When GeSi3 (R3m) is calculated with hybrid DFT (HSE06), the volume is 20.7 Å³/atom.
We ran hybrid DFT (HSE06) on RuTi2Si2 (Immm) (+0.8% (001) biaxial strain) and found that its calculated band gap is 0.00 eV.
When Cs2TeF4Cl2 (I4/mmm) is calculated with r2SCAN+D4, the volume is 30.5 Å³/atom.
We ran DFT (r2SCAN) on Lu2Si2Se7 (C2/m) and found that its hole mass (harmonic mean over directions) is 0.552 m_e.
We ran PBE0 on CsHS3 (P21) and found that its volume is 29.5 Å³/atom.
When Eu2Pd4AsP3 (Amm2) is calculated with DFT (r2SCAN), the magnetic moment is 1.34 μB/atom.
We ran DD-r2SCANH on Rb2CsI3 (P-3m1) and found that its calculated band gap is 6.38 eV.
When Zn3MgSTeSe2 (Pmm2) is calculated with DFT (r2SCAN), the density is 4.632 g/cm³, the mean distance to the nearest neighbour is 2.447 Å, the lattice constant a is 4.070 Å, the lattice constant b is 8.287 Å, the lattice constant c is 5.719 Å and the mean distance from Se to its 4 nearest neighbours is 2.492 Å.
We ran DFT-LDA on SnMgBeSiP4 (I-4) and found that its hole mass (harmonic mean over directions) is 0.296 m_e.
When In9Al3Ru4 (P1) is calculated with DFT (PBEsol), the transverse speed of sound in a polycrystal is 2.679 km/s and the elastic Debye temperature is 323.5 K.
We ran DFT (r2SCAN) on CuTiGeSi (P4/nmm) and found that its resistivity at 300 K is 25.6 μΩ cm.
When Zn2MgSeTe2 (P3m1) (lattice fixed to that of CdZn2SeTe2) is calculated with HSE03, the calculated band gap is 1.47 eV.
When monoclinic ScOF (P21/c) is calculated with DFT (PBEsol), the calculated band gap is 4.56 eV.
We ran DFT (r2SCAN) on Hg5Se4Te (R3m) (uniaxial strain ∥ [0001]: +2.4%) and found that its energy relative to the unstrained cell is 3.066 meV/atom and its uniaxial stress, positive in tension is 1.353 GPa.
We ran DFT (r2SCAN) on fct PtFe (under 6 GPa pressure) and found that its volume is 13.6 Å³/atom. When PtFe (P4/mmm) at ambient pressure is measured, the volume is 13.80 Å³/atom (diffraction).
When Zn2TiMg (Fm-3m) is calculated with hybrid DFT (HSE06) (remark: without LO-TO splitting), the highest zone-center phonon is 270 cm-1.
We ran WC on W2SiGe3 (C2) (lattice fixed to that of Ti2SiGe3) and found that its calculated band gap is 0.00 eV.
We ran SevenNet-0 (machine-learned potential) on K5H4Cl (Immm) and found that its lowest optical phonon at the zone centre (negative if imaginary) is 59.03 cm⁻¹.
When Ir2Co5NiGe4 (Fmm2) is calculated with SevenNet-0 (machine-learned potential) (remark: doubtful: the cell is unstable against strain in DFT), the bulk modulus is 160 GPa.
We ran DFT (PBEsol) on TiWHf2Si4 (Pmm2) and found that its volume is 16.0 Å³/atom.
We ran DFT (r2SCAN) on TaLi2CsS4 (I-42m) and found that its volume is 26.5 Å³/atom.
We ran DFT (r2SCAN) on GaPd3Ba2 (Pmm2) and found that its density of states within about 0.2 eV of the Fermi level is 0.445 states/eV per atom.
When NiW2 (Cmmm) (lattice fixed to that of W2Mo) is calculated with AM05, the density of states within about 0.2 eV of the Fermi level is 1.124 states/eV per atom.
We ran DD-r2SCANH on YSeCl (F-43m) and found that its onset of strong absorption (10 per μm) is 4.506 eV, its reflectance at 589 nm is 15.79 %, its refractive index at 589 nm is 2.318, its extinction coefficient at 589 nm is 0.000, its refractive index at 193 nm is 2.131 and its extinction coefficient at 193 nm is 1.685.
When ScZn2 (P6/mmm) (-3% biaxial strain in the (0001) plane) is calculated with rSCAN, the density of states within about 0.2 eV of the Fermi level is 0.538 states/eV per atom and the mean Fermi velocity is 5.548 10⁵ m/s.
We ran HISS on NiCo2YB (P4/mmm) (remark: doubtful: a missing or small moment may come from starting with too little spin, or none) and found that its elastic constant C33 is 379.4 GPa and its elastic constant C44 is 51.68 GPa.
We ran DFT (PBEsol) on PbSnIn2 (I-4m2) (uniaxial strain ∥ [010]: -2%) and found that its lowest optical phonon at the zone centre (negative if imaginary) is 56.88 cm⁻¹.
When nine-layer rhombohedral RuBaO3 (uniaxial strain ∥ [0001]: +1.6%) is calculated with DFT (r2SCAN), the lowest optical phonon at the zone centre (negative if imaginary) is 60.55 cm⁻¹.
When BaSi2 (P6/mmm) (-3% (11-20) biaxial strain, out-of-plane dimension fixed) is calculated with DFT (PBEsol), the density of states within about 0.2 eV of the Fermi level is 0.513 states/eV per atom, the mean Fermi velocity is 5.414 10⁵ m/s and the mean in-plane stress, positive in tension is -4.786 GPa.
We ran SevenNet-l3i5 (machine-learned potential) on ZrHf2CN2 (P3m1) (uniaxial strain ∥ [11-20]: +1.5%) (remark: without LO-TO splitting) and found that its highest zone-center phonon is 542 cm-1.
We ran PET-OMat-S (machine-learned potential) on AgTi (Pmma) (+1.2% (010) biaxial strain) (remark: without LO-TO splitting) and found that its highest zone-center phonon is 192 cm-1.
When Zn3V (Cmcm) is calculated with WC (remark: doubtful: it includes the strain energy of another functional's geometry), the energy relative to the Pm-3m structure is 109.3 meV/atom.